## FeRuF6 (space group P-1)
PBE+U results
V/N: 14 Å^3/atom

## Tl2Ba2O5 (space group Cc)
DFT (r2SCAN) results
V/N: 18 Å^3/atom
observed: Tl2Ba2O5 (Pnma): volume 18.17 Å³/atom (diffraction)

## Cs4CrReP4 (space group C2/m)
r²SCAN+rVV10 results
V/N: 32 Å^3/atom

## LiFe2F7 (space group C2/c)
r²SCAN+U results
V/N: 13 Å^3/atom

## cerium(III) oxychloride (CeOCl) (space group P4/nmm)
r²SCAN+rVV10 results
V/N: 19 Å^3/atom
observed: volume 19.08 Å³/atom (diffraction)

## Cs2Zn3SnP4 (space group Cm)
HSEsol results
V/N: 25 Å^3/atom

## Ca2Ir2Ge (space group C2/c), no spin
DFT (r2SCAN) results
V/N: 21 Å^3/atom

## tantalum oxide trifluoride (TaOF3) (space group P212121)
r²SCAN+rVV10 results
V/N: 15 Å^3/atom

## LiCoPdF6 (space group P42nm)
DFT (r2SCAN) results
V/N: 12 Å^3/atom

## K2GaAlTe4 (space group I-4)
DFT (r2SCAN) results
V/N: 36 Å^3/atom

## NaMgAs (space group P4/nmm)
r²SCANh results
V/N: 23 Å^3/atom
observed: volume 23.26 Å³/atom (diffraction)

## LaCrS3 (space group Cmcm)
DFT (r2SCAN) results
V/N: 20 Å^3/atom